crystal  symmetry  system  method  remark  result  experimental value
cerium ruthenium boride CeRu₃B₂  P6/mmm, no. 191  -  GGA-PBE  -  calculated band gap 0.00 eV  band gap 0 eV (a metal, no gap)
LiBF₄  P3₁21, no. 152  -  GGA-PBE  -  density 1.88 g/cm³; energy above competing phases -85 meV/atom; cohesive energy 5.06 eV/atom  density 1.967 g/cm³
MgBeF4  I41/amd  -  HSE  -  calculated band gap 10.26 eV  -
TlInSe2  Cmc21  -  optB86b-vdW  -  density 6.32 g/cm³  TlInSe2 (tetragonal, I4/mcm): density 7.18 g/cm³ (single crystal, 293 K)
magnesium gallium aluminum sulfide MgGaAlS₄  P4₁22, no. 91  -  HSEsol  -  volume 18.3 Å³/atom  -
LaEuScZrO₆  P2₁, no. 4  U: 5, valence: 2  r2SCAN+U, with Eu²⁺ and U = 5 eV  -  position of the highest filled 4f level by r2SCAN+U 2.3 eV; position of the lowest empty 4f level by r2SCAN+U 13.0 eV  -
calcium mercury iron oxide Ca₂Hg₂FeO₅  C2/m, no. 12  -  r2SCAN+U  -  calculated band gap 1.79 eV  -
strontium nickel oxide Sr₃Ni₂O₆  I4/mmm, no. 139  -  r2SCAN+U  -  formation energy -2.15 eV/atom  -
Li₃Al₂(PO₄)₃  C2, no. 5  -  r²SCAN  -  formation energy -2.69 eV/atom  -
lithium manganese phosphide LiMnP  P4₂22, no. 93  -  a study of an altermagnet's splitting in HSE06 (with r2SCAN+rVV10's k-mesh correction)  from a coarse k-mesh  mean altermagnetic splitting in HSE06 0.054 eV  -
cesium holmium copper selenide CsHo₂CuSe₄  Cmcm, no. 63  -  GGA-PBE  -  formation energy -1.49 eV/atom  -
K3NiF6  P4/m  -  r2SCAN+U  the magnetic order is undecided  largest atomic moment 0.90 μB; magnetisation 0.07 T; lead of parallel spins over the best other order 0.0 meV per magnetic atom  -
NdAlO₂S  Pmmn, no. 59  -  GGA-PBE  4f moments left out  net magnetic moment 0.00 μB/atom  -
Ba3RhO5  Immm  -  r²SCAN  -  calculated band gap 0.00 eV  -
potassium iodide K₁₀I₉  C2/m, no. 12  -  r2SCAN+rVV10  -  volume 45.0 Å³/atom  -
NaAlCrF6  Pc  -  GGA-PBEsol  -  formation energy -2.88 eV/atom  -
copper nickel bromide CuNiBr₄  P2₁, no. 4  -  r2SCAN+U+rVV10  -  formation energy -0.53 eV/atom  -
BaSrNiPoO₆  I-4, no. 82  transition: Néel  r2SCAN+U fit to orders  -  Curie-Weiss temperature by the fit to orders -302 K; magnon bandwidth by the fit to orders 69 meV; magnon speed by the fit to orders 43.1 km/s  -
ThSnOS₂  Cmcm, no. 63  -  r2SCAN+rVV10  -  formation energy -2.22 eV/atom  -
LuOCl  P4/nmm, no. 129  -  r²SCAN  -  density 7.23 g/cm³; energy above competing phases 69 meV/atom; cohesive energy 6.14 eV/atom  -
ThTe₂Se  P2₁/m, no. 11  -  r²SCAN  -  formation energy -1.36 eV/atom  -
Li₅SCl₃  P3m1, no. 156  -  r2SCAN+rVV10  -  volume 18.7 Å³/atom  -
Hg₃Te₂I₂  C2, no. 5  -  rev-vdW-DF2  -  density 7.16 g/cm³; energy above competing phases 18 meV/atom  Hg3Te2I2 (monoclinic, C2/c): density 7.508 g/cm³ (calculated from X-ray cell)
sodium titanium fluoride NaTiF₅  I2₁2₁2₁, no. 24  -  r²SCAN  -  volume 17.0 Å³/atom  -
cerium magnesium fluoride CeMgF₆  P4₂/m, no. 84  -  HSE  -  calculated band gap 4.42 eV  -
TlLaO2  R-3m  -  r2SCAN+rVV10  -  formation energy -2.49 eV/atom  -
Ti₃Bi intermetallic  Pm-3n, no. 223  -  r²SCAN  -  density 7.81 g/cm³; cohesive energy 4.27 eV/atom; states at Fermi level 0.52 per eV per atom  -
BaP₂O₃N₂  Pmn2₁, no. 31  -  r²SCAN  -  density 3.88 g/cm³; energy above competing phases 29 meV/atom; cohesive energy 5.40 eV/atom  -
Rb2LiYSb2  P-4m2  -  r²SCAN  -  volume 36.5 Å³/atom  -
CuSiO₃  Pmma, no. 51  -  r2SCAN+rVV10  -  calculated least direct gap 2.10 eV  CuSiO3 (dehydrated dioptase, R-3): band gap 3.52 eV (powder, 300 K, UV-VIS reflectance)
zirconium niobium aluminum carbide Zr₂Nb₄Al₄C₉  R-3m, no. 166  spin polarization neglected  r²SCAN  -  bulk modulus 236 GPa  -
SmAcAl intermetallic  Pnma, no. 62  -  r²SCAN  -  volume 32.0 Å³/atom  -